Calculated properties

Formula & Space group & Case & Functional & Remark & Result & measured \\
\hline
body-centered tetragonal ZnO & - & - & revPBE+D3(BJ) & doubtful & low-frequency dielectric constant 9.7 & ZnO (P63mc): static permittivity = 8.84 (compressional-mode transducer orientation) \\
Sc3SnB & Pm-3m & at 6 GPa & r2SCAN & - & average volume per atom 19.0 Å^3/atom & Sc3SnB (Pm-3m) at ambient pressure: volume = 19.10 Å³/atom (diffraction) \\
Pd$_8$GeSi$_7$ & Pm & - & PBEsol & doubtful: it includes the strain energy of another functional's geometry & E$_{form}$ -0.60 eV atom⁻¹ & - \\
TaSnS$_2$Se$_2$ & - & 2D slab, in-plane ε$_{xx}$ = ε$_{yy}$ = -1.6% & revPBE & - & density of states within about 0.2 eV of the Fermi energy 0.381 states/eV per atom & - \\
HfZr$_3$O$_8$ & Immm & - & PBEsol & doubtful: it includes the strain energy of another functional's geometry & E$_{form}$ -3.55 eV atom⁻¹ & - \\
Ba$_3$Ti$_2$SnO$_9$ & Cmmm & - & MACE-MPA-0 (machine-learned potential) & - & lowest Γ-point phonon frequency excluding acoustic modes (imaginary reported as negative) -267.4 cm^-1 & - \\
Sr$_2$HfTiO$_6$ & Pmm2 & - & PBEsol & without LO-TO splitting & ω$_{max}$(Γ) 781 cm^-1 & - \\
TaNb$_2$Mn$_3$Co$_6$ & P6$_3$mc & - & PBE & - & lattice parameter a 4.696 angstrom; lattice parameter c 15.69 angstrom & - \\